HSE06 hybrid DFT gives orthorhombic Cu₃YZn₂ in Cmmm, No. 65 a heat of formation of -0.28 eV/atom.
HSEsol+SOC gives chalcopyrite zinc germanium phosphide in I4̄2d, No. 122 ((110) plane strained biaxially by +0.5%) an average volume per atom of 19.7 Å^3/atom. Measurements on unstrained ZnGeP2 (I-42d) find a volume of 20.05 Å³/atom (diffraction).
r2SCAN meta-GGA predicts that monoclinic ordered MgS₀.₆Se₀.₄ in Cm, No. 8 ((001) plane strained biaxially by +1.2%) has a static k value of 6.5.
SCAN+rVV10 gives tetragonal AsNi₅Si in P4/mmm, No. 123 (-0.5% uniaxial deformation along [001]) a density of electronic states g(E) within roughly 0.2 eV on either side of the Fermi level of 0.534 states/eV per atom.